GeSi3 in P-4m2 by r2SCANh => calculated band gap 1.1 eV
Zn5S4Te in P3m1, -1% uniaxial strain along [1-100] by PET-OMAD-S (machine-learned potential) (remark: without LO-TO splitting) => top zone-centre optical mode 341 cm⁻¹
AgGaMg2Te4 in I-42m, +4.5% uniaxial strain along [001], other dimensions held by HISS => frequency of the lowest Γ-point optical mode (negative values denote imaginary frequencies) 47.49 cm⁻¹
Ba2La2O2S2Se in C2/m by HSE06 => v_t (polycrystal) 2.012 km/s, Debye temperature from elastic constants 221.6 K
calcium difluoride (CaF2) in Fm-3m, +1.5% uniaxial strain along [110] by PBEsol => calculated direct band gap 7.445 eV; vs observed: unstrained CaF2 (Fm-3m): smallest direct gap = 12.1 eV (far-UV reflectance)
AlCs3H3Sb3Sc2 in R3 by MS1 => ΔH_f -0.5 eV atom⁻¹
Pb2S3Sr in Immm, on the lattice of Ba2SrS3 by PBEsol => calculated direct band gap 1.621 eV
Hg5S2Te4Zn in P3m1 by r2SCAN => atomic volume 31 Å3/atom
As2BaPt in P2/m by PBEsol => ΔH_f -0.8 eV atom⁻¹
PbTe4Zn3 in P-43m by r2SCAN => highest phonon frequency at q = 0 for the cell used in the calculation 155.6 cm⁻¹, energy of mixing ΔE_mix (reference states: ZnTe and PbTe, both in space group F-43m) 96.56 meV/atom
AtH2Li3 in I4/mmm by r2SCAN => a-axis lattice constant 4.078 angstrom, unit cell dimension c 11.12 angstrom, ρ_calc 4.180 g/cm3, mean NN distance 2.262 angstrom, average bond length from Li to its 2 closest atoms 2.141 angstrom
ScHfCo4 in F-43m by WC => ΔH_f -0.4 eV atom⁻¹